[hybrid DFT (HSE06)] Li4Tl2Al2Se3S5 (space group P1, No. 1): computed band gap = 2.72 eV
[DFT (r2SCAN)] CeOs2Si2 (space group I4/mmm, No. 139), (100) slab, 4.2 Å film: computed band gap = 0.00 eV
[hybrid DFT (HSE06)] TaCrB4 (space group P6/mmm): computed band gap = 0.00 eV
[hybrid DFT (HSE06)] Co2ZnAl3 (space group P4/mmm, No. 123), (110) slab, 4.0 Å film: computed band gap = 0.00 eV
[hybrid DFT (HSE06)] ZrTaC2, (010) film, about 9 Å thick, with W for the outermost Ta: computed band gap = 0.00 eV
[GW (G₀W₀@HSE06)] RbScF2Cl2 (space group P4/mmm, No. 123): computed band gap = 9.03 eV
[DFT (r2SCAN)] KMnTe2 (space group I-4m2, No. 119), (100) slab, 4.3 Å film: computed band gap = 0.00 eV
[DFT (PBEsol)] Cu2ZnSiSe3Te (space group Cm, No. 8): computed band gap = 0.27 eV
[DFT (LDA)] W2S3Te (space group C2/m, No. 12), two-dimensional crystal, 1 layer: computed band gap = 1.54 eV
[hybrid DFT (HSE06)] Hg2Tl4SeO (space group P2/m, No. 10): computed band gap = 0.00 eV
[MS1] TiTa5Ge3 (space group R3, No. 146): computed band gap = 0.00 eV
[hybrid DFT (HSE06)] Mo3Ag (space group Cmmm, No. 65), (010) slab, 6.5 Å film: computed band gap = 0.00 eV
[DFT (LDA)] Mo4AsP7 (space group P1, No. 1): computed band gap = 0.00 eV
[DFT (PBEsol)] Au12Zn3Cu (space group Im-3m, No. 229): computed band gap = 0.00 eV
[hybrid DFT (HSE06)] Zr2Ag2In3Sn (space group Fmmm, No. 69): computed band gap = 0.00 eV
[rev-vdW-DF2] CuZn3Ga (space group Cmcm, No. 63): computed band gap = 0.00 eV
[DFT (LDA)] AgPdPb8 (space group C222, No. 21): computed band gap = 0.00 eV
[r2SCAN+SOC] Mg2La3Au3Sn (space group Amm2, No. 38), (010) slab, 13.1 Å film: computed band gap = 0.00 eV
[hybrid DFT (HSE06)] Ti3CN2 (space group Cmcm, No. 63), (110) slab, 8.0 Å film: computed band gap = 0.00 eV
[hybrid DFT (HSE06)] Ga5P4As (space group I-4m2, No. 119): computed band gap = 2.20 eV [experimental value: Ga5P4As (alloy, F-43m): band gap 2.2 eV (300 K)]
[DFT (PBEsol)] ZrTiZnSi (space group F222): computed band gap = 0.00 eV
[hybrid DFT (HSE06)] FeAsSe (space group P21/c, No. 14), (001) slab, 10.8 Å film: computed band gap = 1.17 eV [experimental value: bulk FeAsSe (arsenopyrite type, P21/c): band gap 0.6 eV (ceramic, thermal gap, from resistivity at 600-900 K, resistivity vs temperature)]
[HISS] Nb2TaMo6 (space group C2/m, No. 12): computed band gap = 0.00 eV
[optB88-vdW] Hf2PdGe2 (space group P4/mbm, No. 127), (100) slab, 13.1 Å film: computed band gap = 0.00 eV